First-principles data

[HSE06 with spin-orbit coupling] chalcopyrite AgInTe2, r2SCAN+rVV10 optimized structure: calculated direct band gap = 0.75 eV; vs experiment: smallest direct gap 1.12 eV (300 K, absorption)
[DFT-PBE] α-SnSe: optical dielectric constant = 17.4; vs experiment: electronic permittivity 16 (single crystal, along c, 295 K, far-infrared reflectance)
[r²SCAN-L] CsCl-type CsI (space group Pm-3m): cell volume per atom = 48.3 A^3/atom; vs experiment: volume 47.62 Å³/atom (diffraction)
[AM05] inverse spinel Fe2TiO4 (space group Imma): orientation-averaged shear modulus G = 46.9 GPa, orientation-averaged Young's modulus = 129 GPa, isotropic transverse contraction ratio = 0.375
[B3LYP] tetragonal CsO2: cell volume per atom = 25.5 A^3/atom; vs experiment: volume 24.55 Å³/atom (diffraction)
[HSEsol] NaInSe2 (space group R-3m): calculated electronic band gap = 1.83 eV
[DFT (LDA)] pyrite-type PtAs2: bulk modulus = 164 GPa; vs experiment: bulk modulus 220 GPa (high-pressure equation of state)
[PBE+D3] ZrPt (space group Cmcm): cell volume per atom = 18.7 A^3/atom; vs experiment: ZrPt (Pm-3m): volume 18.13 Å³/atom (diffraction)